HSE06 gives Na2CaHfTe4 (#10) (-0.8% biaxial strain in the (001) plane) (remark: without LO-TO splitting) a highest zone-center phonon frequency of 212 cm-1.

optB88-vdW predicts that ScInSb2Te6 (#160) has a density of states within about 0.2 eV of the Fermi level of 0.225 states/eV per atom.

GAM gives HfSn2GeO8 (#35) a mean electronic relative permittivity of 4.323 and a long-wavelength refractive index (mean over directions) of 2.079.

rVV10 predicts that Ca3As2P (#189) (-0.75% uniaxial strain along [0001]) has a density of states within about 0.4 eV of the Fermi level of 0.089 states/eV per atom.

MACE-MPA-0 (machine-learned potential) predicts that CaCu2GeSi (#107) has a lowest optical phonon at the zone centre (negative if imaginary) of 65.75 cm⁻¹.

SevenNet-0 (machine-learned potential) gives YLu3Sb2Te2 (#8) (remark: without LO-TO splitting) a highest zone-center phonon frequency of 154 cm-1.

LDA gives In5SnBiSb2Te (#1) (remark: doubtful: it includes the strain energy of another functional's geometry) an energy of mixing from In5SnSb3Te and In5SnBi3Te in the P1 structure of 0.676 meV/atom.

r2SCAN predicts that MgZnGa4O8 (#216) has a formation energy of -2.23 eV/atom.

HSE06 predicts that In2B5Sb7 (#160) has a calculated band gap of 0.00 eV.

HSE06 predicts that ordered Cd0.75Zn0.25O (#215) (+1% biaxial strain in the (110) plane, other dimensions held) has a calculated smallest direct gap of 1.201 eV, an energy relative to the unstrained cell of 2.351 meV/atom and a mean in-plane stress, positive in tension of 2.442 GPa. In experiments on unstrained Cd0.75Zn0.25O (alloy, Fm-3m), the optical gap is 2.8 eV.

PBEsol gives Mg2Cd2ZnTe5 (#160) a mean electron effective mass of 0.10 m_e.

LDA gives Ca2Al2Se5 (#46) a calculated smallest direct gap of 0.973 eV.